Computed values

PBEsol on HSE06 geometries predicts that a Ru dopant on a Zn site (RuZn) in B4 zinc oxide (charge +3, spin 1/2, about Cs symmetry, nucleus: Ru with 5 O at 1.77 to 2.08 Å, part of the defect and with the most spin) has a net spin on the atom (in its Voronoi cell) of 0.612 electrons.
rev-vdW-DF2 predicts that the reaction CHCHCCHCHCHC* → CCHCHCHC* + C2H2* on Rh(111) has a C-C distance in the transition state (breaking bond) of 1.94 Å, a magnitude of the transition state's imaginary frequency (rigid slab) of 534 cm-1, a net Bader charge on the adsorbate in the transition state of -0.76 e and a zero-point correction to the forward barrier of -0.08 eV.
DD-PBE0 on HSE06 geometries gives a defect pair of H in an interstitial position and a La dopant on a Hf site (Hᵢ–La_Hf) in m-hafnia (charge -1, spin 1/2, about C1 symmetry, nucleus: Hf with 7 O at 2.04 to 2.24 Å, 5.64 Å from the atom with the most spin) (remark: hardly checked against measurements for such a metal; this charge is never the stable one; the orbital term is left out, and may be large; the isotropic part lacks core polarization) an isotropic ¹⁷⁷Hf hyperfine coupling a of 14.3 MHz and an axial ¹⁷⁷Hf hyperfine coupling b (A∥ = a + 2b) of -0.39 MHz.
r2SCAN-D4//ωB97X-D3(BJ) predicts that gaseous Hacnac (name: 4-methylamino-3-penten-2-one) has an adiabatic ionization energy of 7.50 eV.
r2SCAN+rVV10 predicts that the reaction Si-C + H2 → Si-H + H-C of one molecule with one Si-C bond in amorphous SiOCN (hydrogen content 11 at.%, cell composition Si₄₀O₄₀N₁₈C₁₀H₁₄) (at one 1.83 Å bond picked as typical, with the attacked Si bonded to 1 O, 1 N and 2 C, and the leaving C to 4 Si at angles of 105°, 107° and 117° to the bond, at the transition state) (remark: the glass is a bond-switching model; other bonds change too) has an imaginary wavenumber with the rest of the glass held still of 387 cm-1, a distance from the attacked Si to the leaving C of 2.14 Å, a distance from the attacked Si to the molecule's attacking H of 1.57 Å, a distance from the molecule's attacking H to the transferred H of 1.32 Å and a distance from the leaving C to the transferred H of 1.23 Å.
r2SCAN on HSE06 geometries gives a Zr dopant on an Al site (ZrAl) in corundum (aluminum oxide) (charge 0, spin 1/2, about C1 symmetry, nucleus: O with 3 Al at 1.83 to 1.99 Å and 1 Zr at 2.19 Å, 2.19 Å from the atom with the most spin) (remark: in a test radical the isotropic part was over 25% off the all-electron value) an isotropic ¹⁷O hyperfine coupling a of -10.9 MHz and an axial ¹⁷O hyperfine coupling b (A∥ = a + 2b) of -3.29 MHz.
PBE0-D3(BJ)//ωB97X-D3(BJ) gives the gas-phase dissociation Ru(acac)2(CO) → Ru(acac)2 + CO (acac: acetylacetonato) (remark: not checked against measurements) a bond dissociation energy at 0 K of 1.86 eV.
PBE0-D3(BJ) predicts that gaseous [Cd(NEt2)2]2 has a dipole moment of 0.61 D, a HOMO energy of -5.06 eV, a calculated HOMO-LUMO gap of 4.65 eV, a zero-point energy of 1451.3 kJ/mol, a standard entropy at 298 K of 846 J/(mol K) and a harmonic wavenumber of the strongest infrared band of 2901 cm-1.
r2SCAN+rVV10 gives the reaction Ru(C6H6)(chd) → Ru(chd)* + C6H6* (Ru(C6H6)(chd) = (benzene)(1,3-cyclohexadiene)ruthenium) at a full inhibitor layer of (dimethylamino)trimethylsilane (bound by SiMe3(NMe2) → SiC5H14N* + ½ H2; 1.9 per nm²) on clean (0001) surface of ruthenium (A = 1.57 nm² per cell) (remark: not checked against measurements; the inhibitors move aside, over an unknown barrier) a reaction energy (from the separated reactants to the adsorbed products) of -1.07 eV.
a mean-field microkinetic model on RPBE//rev-vdW-DF2 (worse than guessing on published processes) gives Co(CO)₃(NO)/SiH₃N(CH₃)₂ thermal ALD of CoSi (Co(CO)₃(NO) dosed first) on Co/Si-terminated CoSi(100) (doses: 10 Pa for 2 s then 100 Pa for 10 s, with 5 s purges) (remark: this model missed its lab check; growth from the precursor alone may be false; the model has no sink for the precursor's carbon, so any that stays limits growth; saturation is unsure, as dense layers rebuild the surface; unlimited, CVD-like growth from an endless supply of gas, off the film's composition, with solid Si3N4 favoured) a net Co growth per cycle (200 °C) of 0.16 atoms/nm² and a net Si growth per cycle (200 °C) of 0.31 atoms/nm².
transition-state theory on optB88-vdW//r2SCAN+rVV10 gives the reaction O-[C3H9Si]* + MoO2Cl2 → O-MoOCl2(O[C3H9Si])* at a full inhibitor layer of (dimethylamino)trimethylsilane (bound by SiMe3(NMe2) + H* → SiC3H9* + C2H7N; 0.7 per nm²) on methylated amorphous SiO2 (a model of SiOCH), with 2.8 Si-CH3 and 1.4 OH per nm² (1.45 nm² cell, gas at 10 Pa) (remark: not checked against measurements; one patch of a glass that a learned potential made; the slab may have a lower form; with estimated vibrations) a log10 of the rate constant of the reaction from the adsorbed state in s⁻¹ (400 °C) of -0.4.
B2GP-PLYP-D3(BJ)//ωB97X-D3(BJ) gives the gas-phase electron-impact dissociative ionization GaFI₂ + e⁻ → I⁺ + GaFI + 2e⁻ (remark: not checked against measurements) a thermochemical threshold energy at 0 K of 13.13 eV.
PBEsol gives tetragonal (P42/nmc) Hf0.5Zr0.5O2 with La on 3.12% of the cation sites, Gd on 3.12% of the cation sites and compensating vacancies on 1.56% of the O sites (stress-free, one quasi-random Hf15Zr15LaGdO63 cell) (remark: not checked against measurements; the tetragonal cell is distorted, and is tetragonal only on average; the cell is held, and may deform if free) a mean optical permittivity of 5.29.
r2SCAN-D4//ωB97X-D3(BJ) gives the reaction SbO₂F(g) → SbO₂(g) + F(g) (remark: not checked against measurements) a bond dissociation energy at 0 K of 3.66 eV.
ωB97M-V//ωB97X-D3(BJ) predicts that electron-impact cracking of SiH₂(AsH₃) gas to SiH₂⁺ + AsH₃ + 2e⁻ (remark: not checked against measurements) has a thermochemical threshold energy at 0 K of 9.76 eV.
optB88-vdW//rev-vdW-DF2 predicts that SiHF₃* → SiF₃* + H* on C49 TiSi₂(021) (Si-terminated, a < c < b setting) (remark: not checked against measurements) has a reaction energy (each species adsorbed separately) of -0.70 eV.
HSE06 (partly with r2SCAN force constants) + T-matrix and Boltzmann transport gives a Ti dopant on a B site (TiB) in c-boron nitride (1×10²⁰ cm⁻³ of defects in the +1 charge state, neglecting phonon-carrier scattering) (remark: the same calculation in r2SCAN missed its lab check on dopants that give free carriers; the defect's scattering is probably a little low; from a small supercell, whose images affect the defect strongly) a lattice thermal conductivity at 200 K of 513 W/(m K), a lattice thermal conductivity at 400 K of 309 W/(m K) and a lattice thermal conductivity at 600 K of 267 W/(m K).
RPBE predicts that a regular Si-N bond near the interface of Si3N4 on the polar faces of GaN (1.1 Å into the amorphous Si3N4 from interface 2, the N face, (000-1), of GaN against Si3N4, total charge 0, reaction: Si-N + H2O → Si-OH + H-N) (remark: one path at one site in one model; the bonds that change differ from those named; an end point may not be fully relaxed; may include a change elsewhere in the stack; more than one step, with one saddle converged; not checked against measurements) has a forward barrier of 1.69 eV.
DD-r2SCAN gives interstitial C in β-Ga2O3 (C2/m) (net spin 1 μB at charge +3 and 0 μB at charge +2, in a metastable form at charge +3) (remark: one charge is never the lowest (negative U); one vibration describes it poorly; the host also self-traps holes; such barriers missed their lab check, and real ones can be far lower) a classical capture barrier from the configuration-coordinate curves (hole capture at charge +2) of 0.02 eV and a Marcus capture barrier (hole capture at charge +2) of 0.04 eV.
r2SCAN + spin-orbit coupling gives MoNiP₈ (P3̄1c, trigonal) (geometry optimized at the r²SCAN level) a mean Fermi velocity of 3.17 ×10⁵ m/s.
RPBE//rev-vdW-DF2 predicts that the formation of CH₂CC* and NH₂* from CH₂C(C)NH₂* on the Mo/N-terminated (001) facet of β-phase Mo₂N (remark: the program warned about an electronic state) has an activation barrier from the adsorbed reactant of 1.04 eV.
HSE06 on r2SCAN+rVV10 geometries predicts that TiO₂:Sn (α-PbO₂ structure, 1 Sn_Ti in the 16-f.u. cell) (C2 symmetry, relaxed to zero stress) (remark: not checked against measurements; the α-PbO2-type cell's phonons weren't tested) has a calculated band gap of 4.14 eV.
r²SCAN gives half-Heusler LiInSn (F4̄3m, cubic) a lattice constant a of 6.713 Å. When it is measured, a = 6.676 Å (powder, diffraction).
r²SCAN gives O trapped at a vacancy of Ni in Ni2Si (Pnma) (the lowest of the inequivalent Ni sites, O next to 2 Si and 2 Ni, including the vacancy's formation, O taken from O2 gas, removed Ni referred to the pure element) (remark: not checked against measurements) a solution energy (without zero-point energy) of 0.13 eV and a solution energy (with zero-point energy) of 0.16 eV.